With PBE+D3(BJ), we obtain for monoclinic Zr₃SSe₅ in Cm a bulk modulus K of 37 GPa. Calculations on cubic ordered Hf₀.₇₅Ti₀.₂₅N in Pm3̄m with DFT (LDA) yield a bulk modulus K of 302 GPa. With PET-OMAD-S+D3(BJ) (machine-learned potential), we obtain for orthorhombic Cd₃ZnTe₃Se in Amm2 a bulk modulus K of 50 GPa. Calculations on trigonal HfTi₂N₃ in P3̄m1 with PET-OMat-S (machine-learned potential) yield a bulk modulus K of 252 GPa. Calculations on monoclinic Ga₄Al₃N₄P₃ in Cm with PET-MAD-S 1.6+D3(BJ) (machine-learned potential) yield a bulk modulus K of 137 GPa. With DFT-PBE, we obtain for cubic ordered Ba₀.₅Sr₀.₅ in Pm3̄m a bulk modulus K of 10 GPa. With GFN1-xTB (tight binding), we obtain for monoclinic Al₂InGaP₄ in Pm a bulk modulus K of 71 GPa. With PET-OMAD-S (machine-learned potential), we obtain for W3Ti5Si6Ge2 in Pmm2 a bulk modulus K of 165 GPa. With MACE-MPA-0 (machine-learned potential), we obtain for orthorhombic Hf₂NbTi₂C₅ in Imm2 a bulk modulus K of 264 GPa. Calculations on orthorhombic PdPt₅Ge₃ in Amm2 with DFT-PBEsol yield a bulk modulus K of 209 GPa. With PET-OMat-S (machine-learned potential), we obtain for trigonal Cd₄Hg₂S₃Se₃ in P3m1 a bulk modulus K of 47 GPa. With PET-MAD-S 1.6 (machine-learned potential), we obtain for Cs2LiGaH6 in P-3m1 a bulk modulus K of 18 GPa. Calculations on Y4In3Cu in Im-3m with SevenNet-l3i5 (machine-learned potential) yield a bulk modulus K of 61 GPa. Calculations on tetragonal Sr₂SnTiO₆ in P4/mmm with MACE-MPA-0 (machine-learned potential) yield a bulk modulus K of 155 GPa. Calculations on tetragonal TiVO₄ in P4̄2₁m with DFT-PBEsol yield a bulk modulus K of 234 GPa. Calculations on orthorhombic trisodium phosphide (Na₃P) in Immm with PET-MAD-S 1.6 (machine-learned potential) yield a bulk modulus K of 28 GPa. Measurements on Na3P (hexagonal Na3As-type, P63/mmc) find a bulk modulus of 26.5 GPa (powder, 300 K, XRD pressure-volume data). With PBE+D3, we obtain for trigonal ordered SnSe₀.₂₅S₁.₇₅ in P3m1 a bulk modulus K of 33 GPa. Calculations on Zn4SO3 in P-43m with DFT-PBE yield a bulk modulus K of 109 GPa. Calculations on rhombohedral Ni₃Au₂ in R3̄m with EAM (force field) yield a bulk modulus K of 133 GPa. With PET-OMat-S (machine-learned potential), we obtain for orthorhombic W₄Al₄Bi₃Sb in Imm2 a bulk modulus K of 130 GPa. With PET-OMat-S (machine-learned potential), we obtain for trigonal Mg₃ZnCd₂Te₆ in P31m a bulk modulus K of 35 GPa. With PET-OMat-S+D3(BJ) (machine-learned potential), we obtain for monoclinic BiSb₃Se₃Te₃ in Cm a bulk modulus K of 31 GPa. Calculations on VWSi in P-62m with PET-OMat-S (machine-learned potential) yield a bulk modulus K of 216 GPa. With GFN1-xTB (tight binding), we obtain for InGaAl6P6As2 in Cm a bulk modulus K of 68 GPa.